Computed values

Ti3W3CN5 (No. 156); r2SCAN+rVV10 (remark: doubtful: it includes the strain energy of another functional's geometry); ΔEf: -0.93 eV per atom
platinum palladium phosphide PtPd3P (No. 12), (001) biaxial strain, ε∥ = +2%, ε⊥ = 0; SCAN; calculated bandgap: 0.00 eV
intermetallic Zr4PdNi (No. 97); DFT (PBEsol); bulk elastic modulus: 133 GPa
MgIn2SiO6 (No. 148), fixed MgY2SiO6 cell; DFT (r2SCAN); single-crystal elastic constant C13: 57.08 GPa; single-crystal elastic constant C33: 293.3 GPa; single-crystal elastic constant C44: 80.37 GPa; ν_VRH: 0.252; longitudinal wave velocity of the polycrystalline aggregate: 6.762 km/s; polycrystalline shear wave velocity: 3.892 km/s
NbWC2 (Pmm2); DFT (r2SCAN); maximum first-shell W–neighbour separation r_max: 2.233 Å
sodium aluminum tungsten oxide NaAlW2O8 (No. 164); hybrid DFT (HSE06); ΔEf: -2.35 eV per atom
scandium bismuth selenide Sc5Bi4Se (No. 71); DFT-LDA (remark: doubtful: it includes the strain energy of another functional's geometry); ΔEf: -0.94 eV per atom
Ge2Bi2Se5, 2D sheet; HSE12s; conduction band minimum below the vacuum level: 4.88 eV
intermetallic TaNbAl6 (No. 65); DFT (PBEsol); density of states within about 0.4 eV of the Fermi energy: 0.173 states/eV per atom; isotropic shear modulus μ (Hill approximation): 110.7 GPa; isotropic Young's modulus in the Voigt–Reuss–Hill (VRH) scheme: 261.5 GPa; ν_VRH: 0.181; longitudinal wave velocity of the polycrystalline aggregate: 7.004 km/s; polycrystalline shear wave velocity: 4.372 km/s
Au2ZnSiSeTe3 (No. 1); PET-MAD-S 1.6 (machine-learned potential) (remark: without LO-TO splitting); highest optical phonon frequency at Γ: 375 1/cm
Zn2Pb4I11Br (No. 6); vdW-DF-C09; electron effective mass m*: 0.33 mₑ
CdZnGeSe4 (No. 82), biaxial ε∥ = -3%, (001) plane; DFT (r2SCAN); calculated smallest direct gap: 1.326 eV
intermetallic NbW8 (No. 139), biaxial ε∥ = +1.5%, (001) plane; GFN1-xTB (tight binding); volume: 17.0 Å3/atom
intermetallic RuCo3Ni3 (No. 160), biaxial ε∥ = +2.25%, (0001) plane; DFT (r2SCAN); lattice parameter a: 2.584 Å; lattice parameter c: 42.28 Å; density: 9.251 g/cm³; mean nearest-neighbour distance: 2.482 Å; shortest bond length from Ni to its first coordination sphere: 2.462 Å; maximum first-shell Ni–neighbour separation r_max: 2.584 Å
CdHg3STe3 (Amm2), on the lattice of MgHg3STe3; DFT (r2SCAN); bulk elastic modulus: 46 GPa
cesium tantalum iodide CsTaI6 (No. 12); DFT (PBEsol); ΔEf: -0.94 eV per atom
Zr2Fe2GeSb (I-42d), spins ferromagnetic; DFT (PBEsol); volume: 17.9 Å3/atom
AuGeSb (F-43m), +1% uniaxial strain along [110]; hybrid DFT (HSE06); calculated bandgap: 0.00 eV
intermetallic Fe2Pd5 (No. 71); MACE-MPA-0 (machine-learned potential); bulk elastic modulus: 165 GPa
copper tin antimonide CuSn2Sb3 (No. 8), biaxial ε∥ = +0.5%, (001) plane; DFT (PBEsol); density of states within about 0.4 eV of the Fermi energy: 0.233 states/eV per atom; elastic strain energy: 0.404 meV atom⁻¹; average in-plane normal stress (+ tensile, − compressive): 0.458 GPa
litharge (PbO), +2% strain applied along the [110] axis; hybrid DFT (HSE06); calculated smallest direct gap: 3.222 eV [experimental value: unstrained PbO (P4/nmm): smallest direct gap = 2.84 eV (300 K, optical absorption)]
silver thallium ruthenium fluoride AgTlRuF6 (No. 216); DFT (PBEsol); volume: 15.1 Å3/atom
intermetallic FeIrPt6 (No. 139), biaxial ε∥ = +2%, (001) plane; DFT (PBEsol); (001) out-of-plane strain: -2.233 %
intermetallic EuCa2Sn4 (No. 71); DFT (PBEsol); bulk elastic modulus: 40 GPa